At the GGA-PBEsol level, AlTlCO (P6_3mc) (remark: without LO-TO splitting) shows a highest-frequency Γ mode without LO–TO splitting of 708 cm^-1. According to SevenNet-0 (machine-learned potential), TiZrPb2O6 (P4/mmm) (remark: without LO-TO splitting) has a highest-frequency Γ mode without LO–TO splitting of 713 cm^-1. According to AM05, ZnTe (P6_3/mmc) has a cell volume per atom of 22.9 Å3/atom. In experiments on ZnTe (F-43m), the volume is 28.22 Å³/atom (diffraction). At the PET-OMat-S (machine-learned potential) level, SnZn3Pd3Ge (Pm) shows a lowest zone-center optical phonon frequency (negative if imaginary) of 45.80 cm^-1.